First-principles data

When a freestanding sheet of cadmium diiodide in P-3m1 (2 layers) is calculated with HSE03, the calculated smallest direct gap is 3.341 eV and the hole mass (harmonic mean over directions) is 0.588 m_e. In the lab, CdI2 (P63mc) shows a smallest direct gap of 3.8 eV (at an unstated temperature, by optical reflectivity, on a single crystal). When a sheet of Hf3PtS8 in P2/m (2 layers) is calculated with TASK, the calculated smallest direct gap is 2.064 eV. When the (001) surface of SrGeSe3 in C2/m (4.7 Å film) is calculated with MS-B86bl, the calculated smallest direct gap is 2.400 eV. We ran HSE12s on the (100) face of Ag2MgGeO4 in I-4 (5.0 Å film) and found that its calculated smallest direct gap is 2.795 eV. We ran HISS on the (100) face of SnCs2BrI3 in Immm (5.8 Å film) and found that its calculated smallest direct gap is 2.432 eV. We ran HSE12 on the (11-20) surface of Li6NCl3 in P-3m1 (5.4 Å film) and found that its calculated smallest direct gap is 2.854 eV. When the (010) surface of PbCdSnTe3 in Imm2 (12.6 Å film) is calculated with BEEF-vdW (remark: doubtful: the gap is so narrow that the bands may be crossed or inverted), the calculated smallest direct gap is 0.064 eV. We ran DFT (PBEsol) on the (010) face of lead titanium oxide in C2/m (5.7 Å film) and found that its calculated smallest direct gap is 2.281 eV. We ran hybrid DFT (HSE06) on the (100) face of AlAgMg2S4 in I-42m (5.7 Å film) and found that its calculated smallest direct gap is 2.654 eV. We ran hybrid DFT (HSE06) on the (11-20) face of CoLiRb2Cl6 in P-3m1 (13.7 Å film) and found that its calculated smallest direct gap is 3.257 eV. When the (11-20) face of Al3GaAsSb3 in P3m1 (6.4 Å film) is calculated with hybrid DFT (HSE06), the calculated smallest direct gap is 1.218 eV. We ran r2SCAN+D4 on BaCu2Se2 in P-3m1 and found that its calculated smallest direct gap is 0.957 eV. As measured, BaCu2Se2 (Pnma) has a band gap of 1.8 eV (powder, 295 K, diffuse reflectance). When zirconium titanate in P-421m is calculated with hybrid DFT (HSE06), the calculated smallest direct gap is 4.038 eV. Experiment gives ZrTiO4 (alloy, Pbcn) a band gap of 3.65 eV (diffuse reflectance at room temperature). When BiCaO2I in Cmcm is calculated with hybrid DFT (HSE06), the calculated smallest direct gap is 4.133 eV. When the (11-20) face of RbBrF2 in R-3m (9.1 Å film) is calculated with hybrid DFT (HSE06), the calculated smallest direct gap is 4.749 eV. When a freestanding sheet of Ga2SeS in Pm (2 layers) is calculated with HSE12s, the calculated smallest direct gap is 2.620 eV and the hole mass (harmonic mean over directions) is 4.039 m_e. We ran hybrid DFT (HSE06) on silicon(IV) oxide in P21/c and found that its calculated smallest direct gap is 7.503 eV. In experiments on SiO2 (P42/mnm), the optical gap is 8.75 eV (single crystal, 290 K, optical absorption threshold). We ran DFT (r2SCAN) on the (11-20) face of strontium metatantalate in P-31m (10.6 Å film) and found that its calculated smallest direct gap is 4.718 eV. When bulk SrTa2O6 (orthorhombic, Pnma) is measured, the band gap is 4.4 eV. We ran HISS+SOC on MgLiCl2Br in P21/m and found that its calculated smallest direct gap is 6.670 eV and its hole mass (harmonic mean over directions) is 1.306 m_e. When the (100) surface of In3Al2PAs4 in Imm2 (6.2 Å film) is calculated with N12-SX, the calculated smallest direct gap is 1.186 eV. When Sc2In3N5 in R3m is calculated with DFT (PBEsol), the calculated smallest direct gap is 0.827 eV. We ran DFT (r2SCAN) on the (110) face of Bi2OSF2 in Pmc21 (6.9 Å film) and found that its calculated smallest direct gap is 3.170 eV. We ran hybrid DFT (HSE06) on the (100) face of Ga2In3As3Sb2 in Imm2 (4.3 Å film) and found that its calculated smallest direct gap is 1.305 eV. We ran hybrid DFT (HSE06) on the (010) face of GaIn4As4Sb in Cm (4.3 Å film) and found that its calculated smallest direct gap is 2.220 eV.